GeSi2O6 in C222, biaxially strained by -0.8% in the (001) plane by r2SCAN -> cell volume per atom 14.4 A^3/atom
barium pyrophosphate (Ba2P2O7) in C2/m by HSE06 -> cell volume per atom 16.7 A^3/atom [observed: Ba2P2O7 (Pnma): volume 16.33 Å³/atom (298 K, diffraction)]
Sn4Si9C in Cm, uniaxial strain ε = -0.8% along [001] by PET-MAD-S 1.6 (machine-learned potential) -> cell volume per atom 21.6 A^3/atom
Sr2MgAl7 in P-4m2 by MACE-MPA-0 (machine-learned potential) -> cell volume per atom 22.8 A^3/atom
molybdenum phosphide (MoP) in I41md by r2SCAN -> cell volume per atom 14.5 A^3/atom [observed: MoP (P-6m2): volume 14.35 Å³/atom (diffraction)]
body-centered tetragonal niobium dioxide in I41/a by mBEEF -> cell volume per atom 11.7 A^3/atom [observed: volume 11.69 Å³/atom (diffraction)]
GeSb2S4 in R3m, biaxially strained by +1.6% in the (0001) plane by rev-vdW-DF2 -> cell volume per atom 23.5 A^3/atom
Pd12AuSn3 in P4/mmm, +1% uniaxial strain along [001] by PBEsol -> cell volume per atom 15.6 A^3/atom
ScCrW4 in Cm, P = 6 GPa by r²SCAN+rVV10 -> cell volume per atom 15.3 A^3/atom
Y3Se4 in R-3m by rVV10 -> cell volume per atom 27.5 A^3/atom
ScTl3C3 in P63/mmc by PBEsol -> cell volume per atom 16.6 A^3/atom
In2Al3P5 in R3m, biaxially strained by -1.5% in the (10-10) plane by PBEsol -> cell volume per atom 21.9 A^3/atom